Calculated properties

Co3NiSi4 [R3], -2% biaxial strain in the (11-20) plane
functional: LDA
density of states N(E) averaged over approximately EF ± 0.2 eV: 0.372 states/eV per atom
energy difference ΔE with respect to the unstrained lattice: 11.91 meV/atom
mean in-plane stress σ∥ (positive = tensile): -9.429 GPa

cubic SrF2 [Fm-3m], +1.5% biaxial strain in the (001) plane
functional: PBE
D_calc: 4.090 g/cm³
mean nearest-neighbour (NN) spacing: 2.549 angstrom
distance from fluorine to the closest atom in its first coordination shell: 2.549 angstrom
distance from fluorine to the furthest atom in its first coordination sphere: 2.549 angstrom
strain component in the direction normal to (001): -0.976 %
lab value: unstrained SrF2 (fluorite, Fm-3m): density = 4.24 g/cm³

B2 AlNi
functional: PBEsol
remark: without LO-TO splitting
ω_max(Γ): 303 cm^-1

ZnMnO2 [P-6m2, hexagonal]
functional: LDA
remark: not the ground state
formation energy: -1.32 eV atom⁻¹

ordered Hf0.5Zr0.5O2 [P-4m2, tetragonal], pressurized to 3 GPa
functional: WC
computed minimum direct band gap: 4.231 eV

ZrSi3O8 [R3m], on the lattice of GeSi3O8
functional: PBEsol
mean nearest-neighbour (NN) spacing: 1.587 angstrom
Zr-site bond length averaged over the 4 nearest neighbours: 1.851 angstrom

WZrN2 [P-6, hexagonal], under biaxial strain of -0.5% in the (10-10) plane
functional: MACE-MPA-0 (machine-learned potential)
energy difference ΔE with respect to the unstrained lattice: -2.328 meV/atom
mean in-plane stress σ∥ (positive = tensile): 1.204 GPa

ordered PdSe0.75S1.25 [R3, rhombohedral], under biaxial strain of +1% in the (10-10) plane
functional: r²SCAN
c-axis lattice parameter: 10.53 angstrom
D_calc: 6.137 g/cm³
mean nearest-neighbour (NN) spacing: 2.270 angstrom
distance from sulfur to the closest atom in its first coordination shell: 2.024 angstrom
distance from sulfur to the furthest atom in its first coordination sphere: 2.560 angstrom
strain component in the direction normal to (10-10): -1.381 %

TiNbSiGe [Pmmm, orthorhombic]
functional: PBEsol
volume per atom: 15.6 Å³ per atom

MgSnGe2N4 [Cm]
functional: LDA
computed minimum direct band gap: 1.423 eV

TlBr, 2D slab
functional: LDA
ionization energy: 5.29 eV

ordered Ga0.2Al0.8P [I-4m2, tetragonal], under biaxial strain of +1% in the (001) plane
functional: PBE
strain component in the direction normal to (001): -0.962 %

TiNb [I41/amd]
functional: rev-vdW-DF2
remark: doubtful: it includes the strain energy of another functional's geometry
total energy with respect to the Cmmm-ordered phase: 0.119 meV/atom

NbHfCN [R3m, rhombohedral]
functional: PBEsol
D_calc: 11.00 g/cm³
mean nearest-neighbour (NN) spacing: 2.221 angstrom
a-axis length: 3.165 angstrom
c-axis lattice parameter: 31.03 angstrom
Nb-site bond length averaged over the 6 nearest neighbours: 2.234 angstrom

PbCdTe2 [P3m1]
functional: WC
average electron effective mass: 0.30 m₀

cubic ReO3, pressurized to 15 GPa
functional: SCAN
volume per atom: 12.4 Å³ per atom
lab value: ReO3 (Pm-3m) at ambient pressure: volume = 13.02 Å³/atom (diffraction)

Mo2CoNiSi2 [R-3m]
functional: PBEsol
volume per atom: 14.2 Å³ per atom

ZrTi5N6 [C2/m], +1.2% uniaxial strain along [010]
functional: PET-OMAD-S (machine-learned potential)
energy difference ΔE with respect to the unstrained lattice: 1.455 meV/atom
uniaxial stress (tension positive): 3.970 GPa

PdHfSe4 [P2/m, monoclinic]
functional: LAK
density of states N(E) averaged over approximately EF ± 0.2 eV: 0.122 states/eV per atom

GeS, sheet, -0.8% uniaxial strain in its plane, at right angles to a shortest lattice vector
functional: PBEsol
a-axis length: 3.759 angstrom
mean nearest-neighbour (NN) spacing: 2.374 angstrom
thickness t measured between outermost atomic centres: 2.400 angstrom
distance from germanium to the closest atom in its first coordination shell: 2.374 angstrom
distance from germanium to the furthest atom in its first coordination sphere: 2.517 angstrom
in-plane transverse strain: 0.378 %

FeAl3 [Pm-3m, cubic]
functional: MEAM (force field)
volume per atom: 14.6 Å³ per atom

Zr2HfGeO8 [C222, orthorhombic]
functional: PBEsol
volume per atom: 13.2 Å³ per atom

Ni2HfSi2 [I4/mmm, tetragonal], under biaxial strain of +2.4% in the (001) plane
functional: PET-OMAD-S (machine-learned potential)
volume per atom: 13.5 Å³ per atom

Ga2InLuO6 [Cm, monoclinic]
functional: MACE-MPA-0 (machine-learned potential)
remark: without LO-TO splitting
ω_max(Γ): 680 cm^-1